r2SCAN run on Zn2H4C(CO3)2 (No. 8) finished: enthalpy of formation = -1.0 eV atom⁻¹
r2SCAN run on rhombohedral KNbO3 (R3m) (remark: without LO-TO splitting) finished: highest optical phonon frequency at Γ = 591 cm⁻¹; vs lab value: highest zone-centre phonon 600 cm⁻¹ (A1(TO) frequency)
r2SCAN+rVV10 run on LiCaBi (No. 62) finished: min. optical phonon freq. = 50 cm⁻¹, highest phonon frequency at Γ with the non-analytical term correction = 352 cm⁻¹, in-phase vibration frequency of Ca and its periodic replicas = 156 cm⁻¹
G0W0 from r2SCAN run on Ca2MgP2 (No. 62), start: r²SCAN finished: minimum direct band gap Eg (G0W0 on r2SCAN) = 2.52 eV, energy of the minimum direct gap above Eg in r²SCAN-based G₀W₀ = 0.00 eV
PBEsol run on Be2ZnP2 (No. 160) finished: density ρ = 3.26 g/cm^3
G0W0 from r2SCAN run on g-carbon nitride (No. 187), start: r²SCAN finished: minimum direct band gap Eg (G0W0 on r2SCAN) = 3.56 eV, energy of the minimum direct gap above Eg in r²SCAN-based G₀W₀ = 0.00 eV
r2SCAN run on SrMnAsF (P4/nmm) finished: density ρ = 5.06 g/cm^3, signed distance to the hull of all other phases (positive above) = -55 meV/atom, cohesive energy (E_coh) = 4.42 eV atom⁻¹
PBEsol, harmonic run on RbAsCl6 (No. 148), element: Rb finished: lowest optical phonon frequency at Γ (PBEsol, negative if imaginary) = 36 cm⁻¹, highest zone-centre vibrational frequency in PBEsol neglecting LO–TO splitting = 315 cm⁻¹, PBEsol-calculated frequency of the lowest-lying cell-doubling phonon (negative for an unstable mode) = 7 cm⁻¹, most negative phonon frequency (PBEsol, 0 if no imaginary modes) = 0 cm⁻¹, highest phonon frequency calculated with PBEsol = 345 cm⁻¹, PBEsol mean phonon frequency ⟨ω⟩ = 158 cm⁻¹
an independent-particle absorption spectrum (r2SCAN+rVV10, shifted to HSE06's gap) run on ZrSn2SeS5 (No. 156), gap: HSE06, wavelength: 589, thickness: 500 finished: calculated absorption onset relative to the band gap = 0.85 eV, variation of the optical absorption onset with polarisation = 0.36 eV, linear absorption coefficient at a wavelength of 589 nm = 5.19 per μm, photovoltaic efficiency limit for an absorber thickness of 500 nm = 10.9 %, index of refraction at 589 nm = 3.42, birefringence at a wavelength of 589 nm = 0.609
r2SCAN run on Sc3IF8 (No. 123) (remark: without LO-TO splitting) finished: highest optical phonon frequency at Γ = 619 cm⁻¹
r2SCAN+rVV10 run on In2Sn17 (No. 5) finished: density ρ = 5.45 g/cm^3, signed distance to the hull of all other phases (positive above) = 72 meV/atom, cohesive energy (E_coh) = 3.31 eV atom⁻¹
r2SCAN run on LiTc2B2 (No. 127) finished: total magnetic moment per atom = 0.0 μ_B/atom
r2SCAN run on Na2S2O5 (No. 11) finished: total magnetic moment per atom = 0.0 μ_B/atom
r2SCAN, for the best-conducting or the mean polarisation run on Nb7Mo2Pd (R-3m), wavelength: 633, thickness: 10 finished: lowest plasmon energy for the most conductive or the average polarisation = 11.36 eV
r2SCAN run on ThPaPt2 (No. 11) finished: volume = 24 Å³ per atom
PBEsol, for the best-conducting or the mean polarisation run on Ba2PdTe4 (No. 71), wavelength: 633, thickness: 10 finished: lowest plasmon energy for the most conductive or the average polarisation = 1.44 eV, ħω at interband Im ε = 1 (best-conducting or mean polarization) = 1.28 eV
r2SCAN+rVV10 run on BiNbSiO6 (P312) finished: volume = 12 Å³ per atom
r2SCAN run on K2Na2B3N3 (No. 150) finished: density ρ = 1.11 g/cm^3, cohesive energy (E_coh) = 4.45 eV atom⁻¹, electronic DOS g(EF) = 0.273 per eV per atom
r2SCAN+rVV10 run on KAgMgTe2 (No. 119) finished: r2SCAN-BTE phonon thermal conductivity at room temperature, maximised over all directions = 0.85 W m⁻¹ K⁻¹
r2SCAN+rVV10 run on AgGaTeSe (No. 9) finished: effective mass of electrons = 0.10 mₑ
r2SCAN+U run on LiNi3O4 (No. 221) finished: enthalpy of formation = -1.3 eV atom⁻¹
r2SCAN run on ScMnCo3Si (No. 156) finished: total magnetic moment per atom = 0.8 μ_B/atom
r2SCAN run on Mg2Ni2Ga3Al (No. 8) finished: intrinsic resistivity at 300 K = 11 micro-ohm cm
r2SCAN run on LiCuCN2 (No. 49) finished: density ρ = 2.90 g/cm^3, signed distance to the hull of all other phases (positive above) = 210 meV/atom, cohesive energy (E_coh) = 4.71 eV atom⁻¹